Computed values

Compound  Space group  System  Theory  Remark  Result  measured
W4TaTi  Cmmm  -  optB88-vdW  -  average volume per atom 16.3 Å3/atom  -
SnSi5  Cmc2_1  -  MGGAC  -  calculated energy gap 0.90 eV  -
GaMn2Ta  P4/mmm  -  HSE  -  mean density of states in a window of roughly ±0.4 eV centred on E_F 0.501 states/eV per atom; degree of spin polarisation around E_F -4.82 %; highest spin moment of any atom 3.902 Bohr magnetons  -
AlGa3Sb3N  Pmm2  -  r²SCAN  -  mean density of states in a window of roughly ±0.2 eV centred on E_F 0.085 states/eV per atom  -
Ag  R-3m  -  HSE  -  calculated energy gap 0.00 eV  Ag (Fm-3m): band gap 0 eV (a metal, no gap)
Y2S3  P-3m1  -  LC-ωPBE  -  calculated minimum vertical band gap 7.704 eV  Y2S3 (monoclinic, P21/m): band gap 2.58 eV
AgLi2LaP2  P-3m1  -  HSE  -  density 4.933 g/cm³; mean nearest-neighbour distance 2.656 Å; length of lattice vector a 4.270 Å; c lattice constant 6.879 Å; Ag-site bond length averaged over the 12 nearest neighbours 2.815 Å  -
Zn2Hg2MgTe5  R3m  -  r²SCAN  -  lowest zone-centre optic mode frequency (negative when imaginary) 17.94 cm^-1; in-plane (⊥ c) lattice thermal conductivity at room temperature 2.063 W/mK  -
InB3N4  P-43m  -1% (111) biaxial strain  LDA (VWN)  -  calculated energy gap 3.29 eV  -
ZnZr4SiC2  P-6m2  -  SevenNet-0 (machine-learned potential)  without LO-TO splitting  highest optical phonon frequency at Γ 488 cm^-1  -
GaIrBe4  F-43m  -  HSE  -  calculated energy gap 0.72 eV  -
Mg2BaS3  P-3m1  -  GGA-PBEsol  -  θ_D^el 363.6 K  -
In3SbTe2  Immm  under 2 GPa  rev-vdW-DF2  -  average volume per atom 29.1 Å3/atom  -
ScHfPtZn  P4mm  -  optB88-vdW  -  ΔE_f -0.76 eV per atom  -
Ge3As4  I-43d  -  PET-OMat-S (machine-learned potential)  without LO-TO splitting  highest optical phonon frequency at Γ 259 cm^-1  -
Co2CaSi2  I4/mmm  +1.2% (001) biaxial strain  r²SCAN  -  calculated energy gap 0.00 eV  -
MgGeN2  R-3m  -  vdW-DF2  -  average volume per atom 15.3 Å3/atom  -
InTiHf3  Imm2  +1% [100] uniaxial strain  GGA-PBEsol  -  lowest zone-centre optic mode frequency (negative when imaginary) 53.13 cm^-1  -
Ga6P3NSb2  Cm  -  r2SCAN+SOC  doubtful: it includes the strain energy of another functional's geometry  ΔE_f -0.25 eV per atom  -
ZrY3  Pm-3m  -  SOGGA  -  mean density of states in a window of roughly ±0.2 eV centred on E_F 1.291 states/eV per atom; Fermi velocity averaged over the Fermi surface 3.058 10⁵ m/s  -
Be3CdSeTe3  R3m  -  r2SCAN+rVV10  -  average volume per atom 23.8 Å3/atom  -
Au2B  P6_3/mmc  -  r²SCAN  -  ΔE_f 0.52 eV per atom  -
CaCs2O2  P-3m1  -  HLE16  -  hole conductivity effective mass (directional harmonic mean) 7.114 m0  -
orthorhombic GaLaO3  Pnma  under +3% shear between [001] and [010]  r²SCAN  -  calculated minimum vertical band gap 4.493 eV  unstrained GaLaO3 (orthorhombic perovskite, Pnma): band gap 4.4 eV